formula; symmetry; system; method; calculated electronic band gap [eV]; lab value
Rb2Sn3Te5; C2/m; -; HSE; 0.44; -
C9H9NO2; P-1; -; DD-RSH-CAM; 5.66; -
orthorhombic AsAu₂Rb; #63; at the lattice parameters of CsAu₂As; PBEsol+D3(BJ); 0.74; -
monoclinic Cu₃Se₂Tl; #12; under biaxial strain of -1.5% in the (001) plane; HSE; 0.83; -
rhombohedral GeILaZn; #166; -; LDA; 0.45; -
hexagonal GaP₂Zr₆; #189; under biaxial strain of -1.5% in the (0001) plane; HSE; 0.00; -
brannerite-type O₆V₂Zn; -; -1% uniaxial deformation along [001]; HSE12; 4.04; unstrained O6V2Zn (C2/m): band gap 2.09 eV (powder, diffuse reflectance)
NbAu; Pnma; -; GGA-PBEsol; 0.00; -